## LaFeIrSi2(100) (I-4m2), 12.2 Å film
r²SCAN+rVV10 results
remark: doubtful
surface energy: 1.9 J/m²

## Ca2MgSe3(100) (Immm), 4.0 Å film
r2SCAN results
theoretical band gap: 2.8 eV

## PtTe (R-3m), tin atom occupying a platinum lattice site, 7.14% Sn
optB88-vdW results
density of states within about 0.4 eV of the Fermi level: 0.474 states/eV per atom

## Hf3Te2 (I4/mmm), vanadium atom occupying a hafnium lattice site (10-fold site), 1 in 15
rVV10 results
substitution energy: 0.7 eV

## NbMo3S2Se6 (Cm), neutral selenium-on-molybdenum antisite (site 1 of 3), 24-atom cell
r²SCAN+D3(BJ) results
density of states within about 0.4 eV of the Fermi level: 0.412 states/eV per atom

## BaZnIn (C2/m)
OFR2 results
remark: doubtful: it includes the strain energy of another functional's geometry
energy of formation: -0.4 eV per atom

## Na6LaLuAs4 (C2/m)
PET-OMAD-S (machine-learned potential) results
transverse speed of sound in a polycrystal: 2.288 km/s
elastic Debye temperature: 267.0 K

## Zr4NiGa (I422)
PBEsol results
bulk modulus: 121 GPa

## ZrPtAl (P-62c), iridium atom occupying a platinum lattice site (next to 6 Al and 3 Zr), 1 in 12
HSE06 results
density of states within about 0.4 eV of the Fermi level: 0.324 states/eV per atom

## HfTi4C2N3 (R3m)
HSEsol results
density of states within about 0.4 eV of the Fermi level: 0.267 states/eV per atom

## TiPd2 (I4/mmm), indium atom occupying a titanium lattice site, 1 in 9
r²SCAN+D3(BJ)-ATM results
substitution energy: 0.5 eV

## ZrIBr2 (Amm2), neutral bromine monovacancy (site 3 of 3), 32-atom cell, from the pure elements
r²SCAN+rVV10 results
defect formation energy: 4.1 eV

## KTl(10-10) (P63/mmc), 13.9 Å film
PET-OMat-S (machine-learned potential) results
surface energy: 0.2 J/m²

## β-molybdenum disilicide, manganese atom occupying a molybdenum lattice site, 1 in 9
HSE06 results
remark: doubtful: the moment doesn't fit the electron count, so bands are partly filled on this k-mesh
theoretical widest gap near the Fermi level: 0.209 eV
theoretical gap between filled and empty levels: 0.000 eV
net spin moment of the cell: 1.75 μB
largest spin moment on one atom: 2.828 μB

## CmAs(001) (Fm-3m), 8.7 Å film
r2SCAN results
surface energy: 0.7 J/m²

## scheelite-type YVO4 (I41/a), (101) surface, 9.1 Å film
N12 results
theoretical smallest direct gap: 3.068 eV
observed: bulk YVO4 (I41/amd): band gap 3.78 eV (optical absorption)

## Sc3Zr (P-6m2)
LDA results
density of states within about 0.4 eV of the Fermi level: 1.653 states/eV per atom

## alpha-copper(II) orthovanadate (P-1), phosphorus atom occupying an oxygen lattice site (site 2 of 4), 1 in 16
PBEsol results
mean distance from the doped site to its 3 nearest neighbours: 2.041 Å
change in volume per atom: 12.56 %

## HgZnTe2 (P1), neutral tellurium monovacancy (site 2 of 6), 24-atom cell, from the pure elements
vdW-DF-cx results
remark: doubtful: it includes the strain energy of another functional's geometry
defect formation energy: 2.0 eV

## Cu3NiTe4 (P-43m)
HSE06 results
energy of formation: 0.0 eV per atom

## TaSn2S4Se2 (P-3m1)
rVV10 results
density of states within about 0.4 eV of the Fermi level: 0.284 states/eV per atom

## LiAgHgSnS3Te (P1)
SOGGA11-X results
volume: 26 Å³ per atom

## SrCa2Te3 (Immm), (001) surface, 13.6 Å film
HSE06 results
theoretical smallest direct gap: 2.224 eV

## hexagonal-diamond germanium (P63/mmc), substitutional hydrogen impurity, 1 in 48
PET-OMat-S (machine-learned potential) results
substitution energy: 2.0 eV

## AgPSe (Pnma)
HISS+SOC results
remark: doubtful
theoretical smallest direct gap: 0.399 eV

## W2TiSiC4 (P3m1), (11-20) surface, 8.0 Å film
PBEsol results
surface energy: 2.1 J/m²

## Sc2Au2Zn3(100) (C2/m), 8.8 Å film
r²SCAN+rVV10 results
density of states within about 0.2 eV of the Fermi level: 0.680 states/eV per atom

## Ni3AgCu2Sn2 (P-4m2), neutral Cu-on-Sn antisite, 32-atom cell
r2SCAN results
mean outward shift of the defect site's first shell of neighbours: -0.070 Å
largest shift of a host atom: 0.152 Å

## GeTe2 (germanium ditelluride) (C2/c)
MS-B86bl results
remark: doubtful: the gap is so narrow that the bands may be crossed or inverted
theoretical band gap: 0.0 eV
observed: GeTe2 (amorphous): optical gap 0.85 eV (film, as-deposited, 100 nm thick, Tauc plot)

## TiIrZnGa (F-43m)
r²SCAN+SOC results
remark: doubtful: it includes the strain energy of another functional's geometry
energy of formation: -0.6 eV per atom

## CdHg3Se2Te2(11-20) (R3m), 8.9 Å film
HSE06 results
ionization potential: 5.6 eV

## Hf3S5Te (P3m1), As substituting for S (site 3 of 5), 1 in 20
PET-MAD-S 1.6 (machine-learned potential) results
remark: doubtful: it includes the strain energy of another functional's geometry
substitution energy: 2.7 eV